Computed values

PBEsol run on Cs₄HfGeCl₁₂ (R-3m) finished: density = 3.700 g/cm³, mean distance to the nearest neighbour = 2.654 Å, lattice constant a = 7.270 Å, lattice constant c = 35.54 Å, mean distance from the Ge site to its 6 nearest neighbours = 2.312 Å
PET-OMat-S (machine-learned potential) run on TiMoN2 (Pmm2), +1% biaxial strain in the (100) plane finished: energy relative to the unstrained cell = 4.249 meV/atom, mean in-plane stress, positive in tension = 6.590 GPa
PBEsol run on Lu₂Pd₂Pb (P4/mbm) finished: volume = 20.9 Å³/atom [experiment: volume = 21.07 Å³/atom (diffraction)]
PBEsol run on costibite CoSbS (Pmn21), -3% biaxial strain in the (100) plane, other dimensions held finished: mean distance to the nearest neighbour = 2.254 Å, shortest distance from Sb to its first shell of neighbours = 2.397 Å, longest distance from Sb to its first shell of neighbours = 2.497 Å
SevenNet-0 (machine-learned potential) run on PbBr2, sheet finished: mean in-plane Young's modulus of the sheet = 11.47 N/m
PBE run on hcp yttrium (P6₃/mmc), at 4 GPa finished: change in volume = -8.336 %
HSE06@PBE run on Ga₄TeSSe₂, two-dimensional structure finished: calculated band gap = 2.23 eV
PBEsol run on zirconium ditelluride, two-dimensional structure, +1% uniaxial strain along a shortest lattice vector finished: density of states within about 0.2 eV of the Fermi level = 0.323 states/eV per atom, energy relative to the unstrained cell = 0.731 meV/atom, uniaxial stress, positive in tension = 0.424 N/m
PBE run on SbVS4, sheet finished: work function = 5.72 eV
r2SCAN run on HfTa₂C₃ (P-3m1) finished: formation energy = -0.91 eV/atom
HSE06@PBE run on AgBiCl₄, two-dimensional structure, +1% uniaxial strain along a shortest lattice vector finished: ionization potential = 7.40 eV
PBE+D3(BJ) run on CdIn₂GeO₄ (P-3m1), on the lattice of CdIn2SnO4 finished: mean distance to the nearest neighbour = 2.089 Å, mean distance from the Ge site to its 6 nearest neighbours = 2.086 Å
PBE run on VWO5 (Cc) finished: largest spin moment on one atom = 0.868 μB
rev-vdW-DF2 run on thallium iodide, two-dimensional structure, +3% biaxial strain in its plane finished: energy relative to the unstrained cell = 8.883 meV/atom, mean in-plane stress, positive in tension = 0.728 N/m
EAM (force field) run on Ni (Fm-3m) finished: volume = 10.9 Å³/atom [experiment: volume = 10.94 Å³/atom (293 K, diffraction)]
rSCAN run on cubic perovskite potassium zinc fluoride, -2% uniaxial strain along [001] finished: electron effective mass = 0.46 m_e
SevenNet-l3i5 (machine-learned potential) run on YAu₂P₂ (I4/mmm) finished: lowest optical phonon at the zone centre (negative if imaginary) = -56.60 cm⁻¹
SevenNet-l3i5+D3(BJ) (machine-learned potential) run on lanthanum scandate (P3m1) finished: volume = 13.8 Å³/atom [experiment: LaScO3 (Pnma): volume = 13.31 Å³/atom (diffraction)]
BLYP run on Sr₂BN₂I (R-3m) finished: formation energy = -1.44 eV/atom
PBEsol run on TiTa (Cmmm), +0.5% biaxial strain in the (010) plane finished: density of states at the Fermi level = 1.779 states/eV per atom, mean Fermi velocity = 3.553 10⁵ m/s, energy relative to the unstrained cell = 0.435 meV/atom, mean in-plane stress, positive in tension = 0.945 GPa
PET-OMat-S (machine-learned potential) run on Sn2C3Si3 (Cm) finished: formation energy = 0.49 eV/atom
PBE run on CoCu₂ (Fm-3m) finished: density of states within about 0.2 eV of the Fermi level = 1.712 states/eV per atom, mean Fermi velocity = 1.623 10⁵ m/s, spin polarisation near the Fermi level = -79.85 %, largest spin moment on one atom = 1.610 μB
HSE06@PBE run on MgPb₄S₃Se₂ (Cm) finished: calculated band gap = 1.07 eV
PBE+D3(BJ) run on VSnS₄ (C2/m), +1.6% uniaxial strain along [001] finished: longest distance from V to its first shell of neighbours = 2.397 Å, mean transverse strain = -0.601 %
optB88-vdW run on GaBN₂ (P3m1) finished: lowest optical phonon at the zone centre (negative if imaginary) = 267.5 cm⁻¹
MACE-MPA-0 (machine-learned potential) run on LaGdO₂S (P3m1) finished: formation energy = -3.26 eV/atom
PBE run on La₃TiAl₂O₉ (P4/mmm) finished: density of states within about 0.4 eV of the Fermi level = 0.202 states/eV per atom, spin polarisation near the Fermi level = 29.17 %, largest spin moment on one atom = 0.512 μB
PBE run on WGeSiO₆ (P2), +1% biaxial strain in the (001) plane finished: energy relative to the unstrained cell = 1.114 meV/atom, mean in-plane stress, positive in tension = 1.287 GPa
PBEsol run on Cd₃Se₂Te (P-3m1) finished: density of states within about 0.2 eV of the Fermi level = 0.238 states/eV per atom, shear modulus (Hill average) = 27.03 GPa, Young's modulus (Hill average) = 71.33 GPa, elastic constant C11 = 98.67 GPa, elastic constant C12 = 47.54 GPa, elastic constant C13 = 50.47 GPa
PBE run on CSnO4 (P21) finished: formation energy = -1.19 eV/atom
rev-vdW-DF2 run on Sn₂CGe (P3m1) finished: calculated band gap = 0.00 eV
PBE run on Ba₂SnTiO₆ (Fm-3m) finished: energy relative to the P4/mmm structure = -12.99 meV/atom